formula  space group  case  method  remark  result  measured
ordered Hf0.5Zr0.5Mo2  No. 216  at 5 GPa  WC  -  density of states N(E) averaged over approximately E_F ± 0.2 eV 0.535 states/eV per atom  -
TlSbO2  No. 99  -  PBE+D3(BJ)  -  average electron effective mass 0.31 m_e  -
ordered Sn0.5Ge0.25Si0.25  No. 160  at 1.5 GPa  r2SCAN  -  mean atomic volume 27.3 Å3/atom  -
K2CuBiI6 (potassium copper bismuth iodide)  No. 225  -  PBEsol  -  unit cell dimension a 11.63 Å; volumetric mass density 4.698 g/cm³; average distance from each atom to its closest neighbor 3.065 Å  -
rock-salt CsCl  Fm-3m  -  PBE+D3(BJ)  -  mean atomic volume 41.8 Å3/atom  volume = 43.24 Å³/atom (diffraction)
ScInAl2N4 (scandium indium aluminum nitride)  No. 82  -  optB88-vdW  doubtful  reciprocal of the direction-averaged inverse hole effective mass 1.567 m_e  -
TlBiMo2O6 (thallium bismuth molybdenum oxide)  No. 25  -  r2SCAN  -  mean atomic volume 13.2 Å3/atom  -
Ge3C  No. 156  -  r2SCAN+rVV10  -  mean atomic volume 17.1 Å3/atom  -
ordered Ga0.5Al0.5N  No. 26  -  HSE06  -  theoretical smallest direct gap 4.382 eV  -
ordered PbS0.25Se0.75  No. 25  -  rev-vdW-DF2  doubtful  reciprocal of the direction-averaged inverse hole effective mass 0.122 m_e  -
tantalum digermanide (TaGe2)  No. 180  +1% uniaxial strain along [0001]  r2SCAN  -  average strain perpendicular to the loading direction -0.192 %  -
ScAgI4 (scandium silver iodide)  No. 10  -  PET-OMat-S+D3(BJ) (machine-learned potential)  -  arithmetic mean of the Voigt and Reuss shear moduli 8.87 GPa; Young's modulus (Voigt–Reuss–Hill average) 22.92 GPa; Hill-averaged Poisson ratio 0.292  -